DFT results

Q: What does DFT (r2SCAN) give for trigonal CdSnSb$_2$ [P3m1] (at 3 gigapascals)?
A: The calculated VBM–CBM gap is 0.00 eV.

Task: estimate the HSE06@PBE result for tetragonal Mg4SSeTe2 [P-42m].
Answer: calculated VBM–CBM gap 2.54 eV

Task: estimate the DFT (PBE) result for trigonal GaAlAsSb [P3m1] (uniaxially strained by +0.8% along [0001]).
Answer: mean transverse normal strain -0.132 %

Task: estimate the DFT (LDA) result for hexagonal ordered Si$_{0.5}$Sn$_{0.5}$ [P6$_3$mc] (starting from P63mc structure 1).
Answer: calculated minimum direct band gap 0.270 eV

Task: estimate the r²SCAN+rVV10 result for trigonal CSi$_3$ [P3m1] (at 1.5 gigapascals).
Answer: density of states N(E) averaged over approximately E$_F$ ± 0.4 eV 0.153 states/eV per atom

Task: estimate the DFT (PBEsol) result for monoclinic InLiSe [C2/m].
Answer: average distance from the Se site to the atoms in its nearest-neighbour shell 2.495 Å

Task: estimate the vdW-DF-C09 result for trigonal ordered Mg$_{0.5}$Zn$_{0.5}$O [P3m1] ((0001)-plane biaxial strain: +3%, cell clamped out of plane).
Answer: calculated minimum direct band gap 1.694 eV
In experiments on Mg0.5Zn0.5O (alloy, P63mc), the band gap is 4.5 eV (film).

Task: estimate the MACE-MPA-0 (machine-learned potential) result for orthorhombic AgTlS [Pnma].
Answer: modulus of rigidity (Hill average) 8.62 GPa, E$_{VRH}$ 23.41 GPa, VRH Poisson's ratio 0.358, longitudinal wave velocity of the polycrystalline aggregate 2.297 km/s, transverse elastic wave velocity in the polycrystal 1.079 km/s and elastic Debye temperature θ$_D$ 122.5 K

Task: estimate the EAM (force field) result for Ag2Co3 [R-3m].
Answer: softest optical mode frequency at q = 0 (negative if unstable) 57.25 cm-1

Task: estimate the DFT (PBE) result for cubic CoFe [Pm$\bar{3}$m].
Answer: V/N 11.6 Å³/atom
When it is measured, the volume is 11.66 Å³/atom (diffraction).

Task: estimate the DFT (PBEsol) result for monoclinic LaTa$_3$O$_9$ [C2/m] (uniaxially strained by +2% along [010]).
Answer: lattice parameter a 16.49 Å, b 5.652 Å, unit-cell edge length c 9.621 Å, theoretical density 7.457 g/cm3, nearest-neighbor distance averaged over all atoms 2.006 Å and minimum first-shell distance around O 1.899 Å

Q: What does DFT (PBEsol) give for ZrCrN2 [P4/mmm] (+0.75% biaxial strain in the (001) plane)?
A: The magnetic moment is 0.71 μB per atom.

Task: estimate the PBE+D3(BJ) result for trigonal Hf$_3$S$_4$Se$_2$ [P$\bar{3}$m1] (-1% biaxial strain parallel to (0001)).
Answer: calculated VBM–CBM gap 0.00 eV

Q: What does DFT (PBE) give for trigonal ordered In$_{0.75}$Al$_{0.25}$N [P3m1]?
A: The calculated VBM–CBM gap is 0.17 eV.

Q: What does LAK give for Na2HgSiO4 [C2221]?
A: The electron effective mass m* is 0.47 m0.

Task: estimate the DFT (PBE) result for orthorhombic Al$_3$AsSb$_2$ [Imm2] (-3% biaxial strain parallel to (001)).
Answer: strain energy per atom 14.46 meV/atom and average in-plane stress (tensile positive) -2.847 GPa

Task: estimate the DFT (PBEsol) result for trigonal InBN$_2$ [P3m1] (remark: doubtful).
Answer: mean electronic dielectric constant ε$_∞$ 8.026

Q: What does DFT (PBE) give for MgGe2TeO6 [Fm-3m]?
A: The softest optical mode frequency at q = 0 (negative if unstable) is -241.6 cm-1.

Q: What does MACE-MPA-0+D3(BJ) (machine-learned potential) give for LuSi2TaO8 [I-4] (+1.2% biaxial strain in the (001) plane)?
A: The V/N is 9.9 Å³/atom.

Task: estimate the MACE-MPA-0 (machine-learned potential) result for monoclinic TiSiO$_4$ [P2] (+1.2% biaxial strain parallel to (001)).
Answer: V/N 16.5 Å³/atom

Q: What does PET-OMAD-S (machine-learned potential) give for a 2D sheet of CdSnS$_3$ (biaxial strain ε$_∥$ = +0.75%)?
A: The strain energy per atom is 0.736 meV/atom and the avg. in-plane σ$_{2D}$ (tension > 0) is 0.615 N/m.

Q: What does CHGNet 0.3.0 (machine-learned potential) give for cubic BaSrHfTiO$_6$ [F$\bar{4}$3m]?
A: The V/N is 13.6 Å³/atom.

Task: estimate the DFT (PBEsol) result for MoB2 [P63/mmc] (at 4 GPa).
Answer: relative volume variation -1.241 %

Q: What does DFT (LDA) give for P [Cmce] (at 0.5 GPa)?
A: The softest optical mode frequency at q = 0 (negative if unstable) is 77.42 cm-1.

Q: What does DFT (LDA) give for rhombohedral ordered AlAs$_{0.5}$Sb$_{0.5}$ [R3m] (+1% biaxial strain parallel to (11$\bar{2}$0))?
A: The strain energy per atom is 2.111 meV/atom and the average in-plane stress (tensile positive) is 1.303 GPa.

Q: What does DFT (LDA) give for tetragonal CSi$_9$ [I$\bar{4}$m2] (remark: doubtful)?
A: The density of states N(E) averaged over approximately E$_F$ ± 0.2 eV is 0.045 states/eV per atom.

Task: estimate the PET-OMat-S (machine-learned potential) result for tetragonal ordered InSb$_{0.5}$As$_{0.5}$ [I$\bar{4}$2m].
Answer: ΔE$_f$ -0.16 eV/atom

Q: What does MS2 give for tetragonal Ba$_2$AsTaO$_6$ [P4/mmm]?
A: The density of states N(E) averaged over approximately E$_F$ ± 0.2 eV is 0.051 states/eV per atom.

Q: What does DFT (r2SCAN) give for triclinic Ag$_2$ZnHgAs$_2$S$_6$ [P1]?
A: The V/N is 21.9 Å³/atom.

Task: estimate the MACE-MPA-0 (machine-learned potential) result for orthorhombic CuTaS$_3$ [Pnma] (+1% biaxial strain parallel to (001)).
Answer: V/N 20.9 Å³/atom
As measured, unstrained CuTaS3 (Pnma) has a volume of 19.80 Å³/atom (diffraction).

Task: estimate the DFT (PBEsol) result for alpha-quartz-type FePO4 [P3121] (-1.5% biaxial strain in the (11-20) plane, other dimensions held) (remark: not the ground state; doubtful: the result may have an error that comes from the set-up or the analysis).
Answer: hole conductivity effective mass (directional harmonic mean) 3.825 m0

Q: What does DFT (LDA) give for Pb4SSeTe2 [C2/m, no. 12] (-0.75% uniaxial strain along [100])?
A: The longest S bond length in the first coordination shell is 2.961 Å and the mean transverse normal strain is 0.264 %.